Computed values

At the HSE level, MgIn2F8 (C2/m) shows an ε∞ of 2.22, a refr. index of 1.49, a n_max − n_min of 0.049, a reflectance in the transparent region below the gap of 0.039 and an electronic polarisability of 9.37 Å³ per formula unit.
According to HSE, defect stannite ZnIn2Se4 (I-42m) has an ε∞ of 6.55, a refr. index of 2.56, a n_max − n_min of 0.012, a reflectance in the transparent region below the gap of 0.192 and an electronic polarisability of 29.2 Å³ per formula unit. In the lab, ZnIn2Se4 (I-4) shows an electronic permittivity of 6.84 (film, nanostructure, transmittance and reflectance).
At the r2SCAN+rVV10 and HSE06 level, Cs2NiP2S6 (P21/c) shows an ε∞ of 4.12, an ionic dielectric constant of 3.32, a refr. index of 2.03, a n_max − n_min of 0.310, a reflectance in the transparent region below the gap of 0.115 and an electronic polarisability of 34.6 Å³ per formula unit.
According to r2SCAN and r2SCAN+rVV10, SrCa2SnSe4 (P2/m, #10) has an ε∞ of 6.64, an ionic dielectric constant of 20.6, a refr. index of 2.58, a n_max − n_min of 0.085, a reflectance in the transparent region below the gap of 0.194 and an electronic polarisability of 34.2 Å³ per formula unit.
According to HSE, CoGeF6 (R-3, #148) has an ε∞ of 2.19, a refr. index of 1.48, a n_max − n_min of 0.008, a reflectance in the transparent region below the gap of 0.038 and an electronic polarisability of 6.45 Å³ per formula unit.
At the HSE level, Ba2LaInSe4 (P2/m, #10) shows an ε∞ of 6.45, a refr. index of 2.54, a n_max − n_min of 0.210, a reflectance in the transparent region below the gap of 0.189 and an electronic polarisability of 40.8 Å³ per formula unit.
According to r2SCAN+U and HSE06, FeZrF6 (P-1, #2) has an ε∞ of 2.14, an ionic dielectric constant of 4.20, a refr. index of 1.46, a n_max − n_min of 0.016, a reflectance in the transparent region below the gap of 0.035 and an electronic polarisability of 8.14 Å³ per formula unit.
According to r2SCAN and r2SCAN+rVV10, SrIn2Te2Se2 (Cccm, #66) has an ε∞ of 6.95, an ionic dielectric constant of 7.44, a refr. index of 2.64, a n_max − n_min of 0.549, a reflectance in the transparent region below the gap of 0.202 and an electronic polarisability of 36.3 Å³ per formula unit.